DFT results

According to r2SCAN+rVV10, InHfS2 (P3m1) has a permittivity at 633 nm (ε1) of 1.7 and a permittivity at 633 nm (ε2) of 2.5.

According to r²SCAN, MnCo3 (I4/mmm) has a site moments (Mn) of 3.52 μB. Experiment gives Co0.75Mn0.25 (alloy, Fm-3m) an ordered moment of 0.21 μB (for Mn, average moment).

At the r2SCAN+U level, Cd3V4(PO4)6 (P-1) shows an electrons per atom (filled shells, Cd 4d) of 9.9, a band centre from the valence band top (filled shells, Cd 4d) of -7.32 eV, an electrons per atom (filled shells, V 3d) of 3.1, a band centre from the valence band top (filled shells, V 3d) of -2.19 eV, an electrons per atom (filled shells, P 3p) of 1.0 and a band centre from the valence band top (filled shells, P 3p) of -6.55 eV.

According to r²SCAN, HfV2H4 (I4_1/a, no. 88) has a resistivity times mean free path along worst axis of 17.9 ×10⁻¹⁶ Ω m².

According to r²SCAN, NaSbCl2F4 (P4_2/m, no. 84) has an energy above hull of 14 meV/atom, a cohesive energy of 3.42 eV/atom, a density of 3.02 g/cm³ and a formation energy with spin-orbit coupling of -2.200 eV/atom.

At the r²SCAN level, Cu2ZnSbS4 (I-42m, no. 121) shows a volume of 20.4 Å³ per atom.

According to r²SCAN, MgVPt2 (P4/mmm, no. 123) has a computed band gap with spin-orbit coupling of 0.00 eV.

At the r2SCAN+rVV10 level, RbTlPdBr4 (Pmmm, no. 47) shows a shear modulus of 8.5 GPa, a Young's modulus of 21.5 GPa, a Poisson ratio of 0.27, a density of 4.90 g/cm³, a hydrostatic bulk modulus of 15.5 GPa and a universal anisotropy index of 0.28.